Computed values

Compound  Space group  System  Theory  Remark  Result  observed
ordered Sn$_{0.3}$Ge$_{0.1}$Si$_{0.6}$  Cm, #8  P$_{\mathrm{Si}}$ center (site 3 of 6), substituted fraction x = 1/18  hybrid DFT (HSE06)  -  theoretical gap between filled and empty levels 0.000 eV  -
Y$_2$IrGa$_3$  P6$_3$/mmc, #194  -  MACE-MPA-0 (machine-learned potential)  without LO-TO splitting  top optical phonon 222 cm-1  -
HFeO2  P1  neutral O vacancy (site 3 of 4), 32-atom cell, from the pure elements  optB88-vdW  doubtful: it includes the strain energy of another functional's geometry  defect formation energy 3.85 eV  -
Sc$_4$InAlN$_6$  P3m1, #156  Cd$_{\mathrm{In}}$ center, substituted fraction x = 1/4  DFT (r2SCAN)  -  lattice constant a 3.164 Å; lattice constant c 15.36 Å; mean distance from the doped site to its 6 nearest neighbours 2.358 Å; change in volume per atom 0.264 %  -
monoclinic Cu2SiS3  Cc  Ga substituting for Si, 1 in 6  hybrid DFT (HSE06)  -  theoretical widest gap near the Fermi level 2.378 eV; theoretical gap between filled and empty levels 0.000 eV  undoped Cu2SiS3 (Cc): band gap 2.56 eV (powder)
TiTa$_2$Ge$_2$  P4/mbm, #127  -  PET-MAD-S 1.6 (machine-learned potential)  -  energy of formation -0.46 eV/atom  -
Sc$_5$SbTe$_4$  I4/m, #87  (100) slab, 9.2 Å thick film  DFT (PBEsol)  -  work function 3.37 eV  -
B$_3$NPAs  Cm, #8  (010) slab, 8.9 Å thick film  r²SCAN+D4  -  ionization energy 5.62 eV  -
Sr$_2$Ag$_2$Ge  -  slab cut parallel to the (010) plane, approximately 12 Å thick, indexed in the unit cell of the ordered structure  hybrid DFT (HSE06)  -  theoretical band gap 0.00 eV  -
Y$_2$RhSn  P2$_1$/m, #11  (010) slab, 7.7 Å thick film  hybrid DFT (HSE06)  -  work function 3.33 eV  -
Pd2Ge3  Pnma  -  DFT (PBEsol)  -  density of states within about 0.4 eV of the Fermi level 0.243 states/eV per atom  -
ZrPtSe2Te2  P3m1  Bi substituting for Se (next to 3 Zr), 1 in 8  mBEEF  doubtful: it includes the strain energy of another functional's geometry  substitution energy 2.31 eV  -
TiRuO$_3$  P2$_1$/m, #11  (001) slab, 13.4 Å thick film  hybrid DFT (HSE06)  -  electron affinity 4.15 eV  -
KCuS  P6$_3$/mmc, #194  Ag$_{\mathrm{K}}$ center, substituted fraction x = 1/8  DFT (r2SCAN)  -  theoretical widest gap near the Fermi level 0.218 eV; theoretical gap between filled and empty levels 0.218 eV  -
Au8Zn2Sn  C2/m  -  vdW-DF-cx  doubtful: it includes the strain energy of another functional's geometry  energy of formation -0.11 eV/atom  -
RbLiPdF$_6$  P312, #149  neutral v$_{\mathrm{F}}$ center, 27-atom supercell, referenced to the pure elements  optB86b-vdW  doubtful: it includes the strain energy of another functional's geometry  defect formation energy 2.78 eV  -
LaZrPd6  P4/mmm  neutral Pd vacancy (next to 8 Pd and 4 Zr), 32-atom cell, from the pure elements  r²SCAN+SOC  doubtful: it includes the strain energy of another functional's geometry  defect formation energy 2.23 eV  -
HfPd$_2$In  -  slab cut parallel to the (110) plane, ~10 Å thick  hybrid DFT (HSE06)  -  work function 4.24 eV  -
MnVB$_6$  Cm, #8  -  DFT (r2SCAN)  -  mean distance from V to its 12 nearest neighbours 2.237 Å; mean distance from Mn to its 12 nearest neighbours 2.233 Å  -
ordered Hf$_{0.5}$Zr$_{0.375}$Ti$_{0.125}$  Pmn2$_1$, #31  -  hybrid DFT (HSE06)  -  density of states within about 0.4 eV of the Fermi level 0.660 states/eV per atom  -
Hf$_2$MoPd  P4/mmm, #123  (110) slab, 9.3 Å thick film  HISS  -  work function 4.13 eV  -
zinc-blende ZnS  F-43m  Re substituting for Zn, 6.25% Re  DFT (PBEsol)  -  net spin moment of the cell 1 μB; largest spin moment on one atom 0.397 μB  -
Sc4Ag2InAl  R-3m  -  DFT (LDA)  -  density of states within about 0.2 eV of the Fermi level 0.892 states/eV per atom  -
Sn$_5$Ge$_7$  P2, #3  neutral v$_{\mathrm{Sn}}$ center (site 2 of 4), 24-atom supercell  DFT (PBEsol)  -  density of states within about 0.4 eV of the Fermi level 0.309 states/eV per atom  -